{"formula": "Ca3Se4Sn", "sg": "P4/mmm", "case": "2 GPa", "xc": "GGA-PBEsol", "cell volume per atom [A^3/atom]": 24.8}
{"formula": "Ba2SrIn2O6", "sg": "C2/m", "xc": "r²SCAN", "cell volume per atom [A^3/atom]": 19.0}
{"formula": "Nb2O5", "sg": "C2/m", "xc": "vdW-DF3-opt2", "cell volume per atom [A^3/atom]": 16.8, "experiment": "volume = 14.64 Å³/atom (diffraction)"}
{"formula": "I6MnNa2Sn", "sg": "R3", "xc": "r²SCAN", "cell volume per atom [A^3/atom]": 37.4}
{"formula": "CdLa2", "sg": "Cmcm", "xc": "r²SCAN", "cell volume per atom [A^3/atom]": 33.0}
{"formula": "RuTa2Ti", "sg": "Immm", "xc": "PET-MAD-S 1.6 (machine-learned potential)", "cell volume per atom [A^3/atom]": 16.4}
{"formula": "Al2GaY6Zn3", "sg": "Immm", "xc": "r²SCAN", "cell volume per atom [A^3/atom]": 23.0}
{"formula": "Y2Sc2Sn2N", "sg": "I4/mmm", "xc": "GGA-PBEsol", "cell volume per atom [A^3/atom]": 21.6}
{"formula": "CoIn4Ni3", "sg": "Im-3m", "xc": "HSE06", "cell volume per atom [A^3/atom]": 15.4}
{"formula": "Al5Hf", "sg": "Cmmm", "xc": "vdW-DF-cx", "cell volume per atom [A^3/atom]": 16.9}
{"formula": "In2B3N5", "sg": "I-4m2", "case": "at 2 GPa", "xc": "r2SCAN+D3(BJ)", "cell volume per atom [A^3/atom]": 8.9}
{"formula": "Mo3Ti", "sg": "Cmcm", "xc": "GGA-PBEsol", "cell volume per atom [A^3/atom]": 15.2}